* Bi12TiO20 in I23: r2SCAN+rVV10 compression modulus 68 GPa
* NaLiHSiB3O8 in P21/c: PBEsol, Reuss's bound at 300 K, on the crystal relaxed again in that compression modulus 49 GPa
* cubic perovskite TlMnCl3 in Pm-3m: r2SCAN0 compression modulus 39 GPa
* zinc-blende GaAs in F-43m: r2SCAN meta-GGA compression modulus 72 GPa [observed: bulk modulus 74.8 GPa (zincblende)]
* 3C-SiC in F-43m: DFT-LDA compression modulus 230 GPa [observed: bulk modulus 224 GPa (β (cubic))]
* alunite (KAl3(SO4)2(OH)6): BLYP compression modulus 46 GPa
* antifluorite Be2B: PET-MAD, Reuss's bound at 300 K, on a structure that the potential relaxed and DFT didn't compression modulus 118 GPa [observed: bulk modulus 152 GPa (ceramic, contains BeO and BeB2 impurities, some porosity)]
* half-Heusler ZrCoSb in F-43m: LAK compression modulus 132 GPa [observed: bulk modulus 135 GPa]
* antifluorite Na2S in Fm-3m: LAK compression modulus 33 GPa [observed: bulk modulus 49.4 GPa (antifluorite, isothermal, literature value used as model input)]
* greenockite (CdS): rev-vdW-DF2 compression modulus 57 GPa [observed: bulk modulus 61.5 GPa]
* tetragonal WSi2 in I4/mmm: r2SCAN+rVV10 compression modulus 238 GPa [observed: bulk modulus 222 GPa]
* rocksalt YS: revPBE compression modulus 89 GPa [observed: bulk modulus 93 GPa]